Computed values

With HSE06 hybrid DFT, we obtain for CuAu-type InGaAs₂ (+2% axial strain in the [001] direction) a volume of 25.7 Å³ per atom.

Calculations on Ca2SnPb3Te6 in C2 with HSE06 hybrid DFT yield a formation energy of -0.88 eV per atom.

Calculations on BaCaBi₂O₄I₂ in Amm2 with MACE-MPA-0 (machine-learned potential) yield a volume of 24.4 Å³ per atom.

Calculations on SrCaMgPAs in Cmc2₁ with AK13 yield a mean electronic relative permittivity of 6.301 and a long-wavelength refractive index (mean over directions) of 2.510.

With HSE06 hybrid DFT, we obtain for Pt₄GeSi in P4/mmm a formation energy of -0.71 eV per atom.

With HSE06 hybrid DFT, we obtain for FeLa₂TiO₆ (iron lanthanum titanium oxide) in P2₁/c a mean distance from the Fe site to its 6 nearest neighbours of 2.129 Å.

Calculations on Ca₃Ti₂O₇ (calcium titanium oxide) in I4/mmm (lattice parameters set to Sr₃Ti₂O₇ values) with HSE06 hybrid DFT yield a mean distance to the nearest neighbour of 2.097 Å and a mean distance from the Ca site to its first shell of neighbours of 2.707 Å.

Calculations on ZnTe in F-43m with PET-MAD-S 1.6 (machine-learned potential) yield a volume of 28.5 Å³ per atom. Measurements on it find a volume of 28.22 Å³/atom (diffraction).